Simulation summary

We ran r2SCAN+rVV10 on CoNi2Si6 (P-3m1) (-1.5% biaxial strain in the (0001) plane) and found that its density of states within about 0.2 eV of the Fermi level is 0.121 states/eV per atom, its energy relative to the unstrained cell is 6.744 meV/atom and its mean in-plane stress, positive in tension is -6.168 GPa. We ran LDA on hcp Ni (P63/mmc) and found that its density of states within about 0.2 eV of the Fermi level is 1.927 states/eV per atom, its spin polarisation near the Fermi level is -81.59 % and its largest spin moment on one atom is 0.605 μB. When Ni (Fm-3m) is measured, the ordered moment is 0.6 μB (for Ni, reduced to saturation at 0 K). We ran LDA (VWN) on the In-Au-Pb-Sn compound InAu2PbSn2 (R3m, #160) and found that its density of states within about 0.2 eV of the Fermi level is 0.370 states/eV per atom. When BaRh2 (Fd-3m) is calculated with LDA, the density of states within about 0.2 eV of the Fermi level is 1.299 states/eV per atom. When Ta2Mo3Co3 (Amm2) (at 3 GPa) is calculated with LDA, the density of states within about 0.2 eV of the Fermi level is 1.254 states/eV per atom. When HfTe2 (hafnium telluride) (P-3m1, #164) (-2% isotropic strain within the (0001) plane) is calculated with PBE+rVV10L, the density of states within about 0.2 eV of the Fermi level is 0.306 states/eV per atom, the mean Fermi velocity is 5.376 10⁵ m/s, the energy relative to the unstrained cell is 5.985 meV/atom and the mean in-plane stress, positive in tension is -1.657 GPa. When ZrB2 (zirconium boride) (P6/mmm, #191) (in the unit cell of TaB2) is calculated with LDA, the density of states within about 0.2 eV of the Fermi level is 0.098 states/eV per atom. When TiZr2NbSi4 (titanium zirconium niobium silicide) (Pmmm, #47) is calculated with PBE, the density of states within about 0.2 eV of the Fermi level is 0.533 states/eV per atom. We ran PBEsol on the Fe-Al compound FeAl (Pm-3m, #221) (-1% uniaxial strain parallel to [001]) and found that its density of states within about 0.2 eV of the Fermi level is 1.068 states/eV per atom, its mean Fermi velocity is 3.208 10⁵ m/s, its spin polarisation near the Fermi level is -72.43 %, its largest spin moment on one atom is 0.732 μB, its energy relative to the unstrained cell is 0.749 meV/atom and its uniaxial stress, positive in tension is -1.940 GPa. As measured, unstrained FeAl (Pm-3m) has an ordered moment of 0 μB (for Fe). When Ta3Sn (P63/mmc) is calculated with r²SCAN, the density of states within about 0.2 eV of the Fermi level is 0.973 states/eV per atom. When HgCdAsCl (P3m1, #156) is calculated with LDA (VWN), the density of states within about 0.2 eV of the Fermi level is 0.162 states/eV per atom and the mean Fermi velocity is 3.699 10⁵ m/s. When MgAl2CGe (P3m1) (at 1.5 GPa) is calculated with BLYP, the density of states within about 0.2 eV of the Fermi level is 0.156 states/eV per atom.